First-principles data

Experimentally, Ca2BN2H (Pnma) has a volume of 14.04 Å³/atom (diffraction). We ran HSE06 on rhombohedral Ca2BN2H (R-3m) and found that its volume is 15.7 Å³/atom.
We ran HSE06 on trigonal zirconium niobium telluride ZrNb2Te6 (P-31m) (in the unit cell of ZrTi2Te6) and found that its density of states within about 0.2 eV of the Fermi level is 0.584 states/eV per atom.